When NiIrO4 (space group Cmmm) is calculated with r2SCAN meta-GGA, the atomic volume is 10.2 Å3/atom.
We ran r2SCAN meta-GGA on Ba1 Ge2 P2 (space group #105) and found that its atomic volume is 25.1 Å3/atom. As measured, it has a volume of 24.66 Å³/atom (diffraction).
When a random substitutional alloy of Cu<sub>2</sub>CdSnTe<sub>1.5</sub>S<sub>2.5</sub> (space group #121) is calculated with r2SCAN+rVV10, the atomic volume is 23.9 Å3/atom.
We ran r2SCAN+rVV10 on H1 In1 Se2 (space group #7) and found that its atomic volume is 24.3 Å3/atom.
We ran r2SCAN+rVV10 on Co1 Ni1 Te4 (space group #12) and found that its atomic volume is 22.7 Å3/atom.
We ran r2SCAN meta-GGA on a random substitutional alloy of Nb<sub>x</sub>Gd<sub>1−x</sub>B<sub>2</sub> (x = 0.5) (space group #191) and found that its atomic volume is 10.6 Å3/atom.
When a random substitutional alloy of AlP<sub>1−x</sub>As<sub>x</sub> (x = 0.754) (space group #216) is calculated with r2SCAN meta-GGA, the atomic volume is 22.3 Å3/atom.
When Bi1 Gd1 O3 (space group #8) is calculated with r2SCAN meta-GGA, the atomic volume is 17.3 Å3/atom.
When a random substitutional alloy of Mg<sub>x</sub>Zn<sub>1−x</sub>SiP<sub>2</sub> (x = 0.125) (space group #122) is calculated with r2SCAN meta-GGA, the atomic volume is 19.2 Å3/atom.
We ran r2SCAN meta-GGA on a random alloy of Nb0.75Ta0.25FeP (space group Pnma) and found that its atomic volume is 12.5 Å3/atom.
When bismuth(III) selenite (space group #14) is calculated with r2SCAN meta-GGA, the atomic volume is 15.6 Å3/atom. As measured, it has a volume of 15.25 Å³/atom (293 K, diffraction).
We ran r2SCAN+rVV10 on AgCuAl2Te4 (space group I-4) and found that its atomic volume is 28.6 Å3/atom.